Within DFT-PBE, antifluorite Mg2Sn (Fm-3m) (keeping the Mg2Pb lattice) is found to have a density of states N(E) averaged over approximately E_F ± 0.2 eV of 0.090 states/eV per atom. Within SevenNet-0 (machine-learned potential), NaLaZr2O6 (I-42m) (-1.5% equibiaxial strain in (001)) is found to have a volume of 13.7 A^3/atom. In experiments on unstrained ZnS (F-43m), the highest zone-centre phonon is 277 cm⁻¹ (Raman scattering at room temperature). 4H-ZnS (-1.5% equibiaxial strain in (0001)) was studied in PET-OMat-S (machine-learned potential) (remark: without LO-TO splitting), where its ω_max(Γ) equals 333 cm^-1. RbKAu2 (Fm-3m) (2 GPa) was studied in DFT-PBEsol (remark: without LO-TO splitting), where its ω_max(Γ) equals 125 cm^-1. VGe2Bi (R3m) was studied in DFT-PBE, where its net magnetic moment μ equals 0.36 μ_B/atom. Within DFT-PBE, La2Co3Ge3Si2 (Ibam) is found to have a net magnetic moment μ of 0.07 μ_B/atom. GeSb2Se4 (R3m) was studied in rev-vdW-DF2, where its volume equals 26.0 A^3/atom. As measured, CdS (F-43m) has a band gap of 2.4 eV (sphalerite). hawleyite (CdS) was studied in GW (G0W0 from LDA), where its calculated bandgap equals 1.99 eV. Within rVV10, MoSeTe (P-6m2) (-4.5% equibiaxial strain in (0001)) is found to have an energy difference ΔE with respect to the unstrained lattice of 54.22 meV/atom and an average in-plane stress (σ_xx + σ_yy)/2 (tensile > 0) of -8.757 GPa. GeSi2C2 (R3m) was studied in rev-vdW-DF2, where its length of lattice vector a equals 2.911 Å, its c equals 53.24 Å, its density equals 3.897 g/cm^3, its ⟨d_NN⟩ equals 1.912 Å, its d_min(Si–first shell) equals 1.817 Å and its maximum first-shell bond length around silicon equals 1.965 Å. In the lab, S (Fddd) shows a Young's modulus of 19.5 GPa. In the lab, S (orthorhombic, Fddd) shows a shear modulus of 5.3 GPa (single crystal, 298 K, isotropic average). S (P3121) was studied in PBE+D4, where its Voigt–Reuss–Hill shear modulus equals 11.21 GPa, its E_VRH equals 28.26 GPa, its elastic stiffness c11 equals 18.21 GPa, its elastic stiffness c12 equals 6.73 GPa and its elastic stiffness c13 equals 15.63 GPa. Within DFT-PBEsol, Hf2ZrGeO8 (P-4m2) is found to have a calculated bandgap of 1.18 eV.